compound & symmetry & observed & theory & remark & result \\
\hline
palladium iridium silicide (PdIr$_2$Si$_2$) & P$\bar{3}$m1, No. 164 & - & TM & - & DOS within ~0.2 eV of E$_F$ 0.554 states/eV per atom \\
Au$_7$In$_2$Ga$_2$ intermetallic & C2/m, No. 12 & - & r2SCAN meta-GGA & doubtful: it relaxed to a cell whose proportions differ from the given one's by over 8% & DOS within ~0.4 eV of E$_F$ 0.247 states/eV per atom \\
Rh$_2$Co$_8$Ni intermetallic & C2/m, No. 12 & - & r2SCAN meta-GGA & - & DOS within ~0.4 eV of E$_F$ 0.878 states/eV per atom; degree of spin polarisation around E$_F$ -66.83 %; max. atomic spin moment m$_s$ 2.057 μB \\
S1 Se1 W1 & R3m, No. 160 & S1 Se1 W1 (R3m): optical gap 1.84 eV (film, 1 layer, photoluminescence band centre) & HSE06+D3 & - & calculated band gap 1.56 eV \\
titanium cobalt ruthenium silicide (Ti$_3$Co$_2$RuSi$_3$) & Amm2, No. 38 & - & r2SCAN meta-GGA & doubtful: the average over energy may be far from the value at the Fermi level itself, and can even change the other way & DOS within ~0.2 eV of E$_F$ 0.559 states/eV per atom \\
Sc2SbPO6 & R3m & - & r2SCAN meta-GGA & - & direction-averaged hole mass m$_h$ (harmonic mean) 4.891 mₑ; arithmetic mean of the Voigt and Reuss shear moduli 31.07 GPa; Young's modulus (Voigt–Reuss–Hill average) 83.81 GPa; ν$_{VRH}$ 0.349; longitudinal sound velocity v$_l$ (polycrystalline) 5.896 km s⁻¹ \\
Bi2 Cl8 Mg3 S2 & C2/m, No. 12 & - & rev-vdW-DF2 & - & V/N 24.7 Å^3/atom \\
Pd$_5$Al intermetallic & Pmmn, No. 59 & - & EAM (force field) & - & B$_0$ 161 GPa \\